[PET-OMAD-S (machine-learned potential)] Hg3AsI3 (Pm): bulk modulus K = 14 GPa
[PBEsol] Sr2CdGeN (P21/m), -3% biaxial strain in the (001) plane: electronic density of states near the Fermi level (within about 0.2 eV) = 0.403 states/eV per atom, avg. in-plane stress (+ = tension) = -3.208 GPa
[SevenNet-l3i5 (machine-learned potential)] TiW3Co8 (P-4m2): mean atomic volume = 12.1 Å³/atom
[r2SCAN] ordered Hf0.5Zr1.5SnAs (P3m1): bulk modulus K = 108 GPa
[PBEsol] CaCePd2As2 (Pmma), -2.4% uniaxial strain along [001], other dimensions held: maximum spin magnetic moment on a single atom = 0.222 μ_B, total energy per atom referenced to zero strain = 7.559 meV per atom, σ_uniaxial (tensile > 0) = -4.939 GPa
[PBEsol] LiBaBiICl5 (P1) (remark: doubtful): hole eff. mass (directional harmonic avg.) = 1.977 m₀
[PBEsol] SrCaNI (P-6m2), P3m1 order with 100% unlike pairs: total-energy difference E − E(ordered P63mc) = 0.231 meV per atom
[PET-MAD-S 1.6 (machine-learned potential)] Ba2Rh2Zn (C2/c): enthalpy of formation = -0.35 eV/atom
[rev-vdW-DF2] ZrMoS4 (C2/m): bulk modulus K = 45 GPa
[r2SCAN] KInS2 (Pna21), -1% biaxial strain in the (100) plane: total energy per atom referenced to zero strain = 1.358 meV per atom, avg. in-plane stress (+ = tension) = -0.717 GPa
[r2SCAN] SrTaO3 (I4/mcm): electronic density of states near the Fermi level (within about 0.2 eV) = 0.236 states/eV per atom
[rVV10] C36H30N4 (P-1), at 2 GPa: mean atomic volume = 8.5 Å³/atom [measured: C36H30N4 (P-1) at ambient pressure: volume 10.29 Å³/atom (296 K, diffraction)]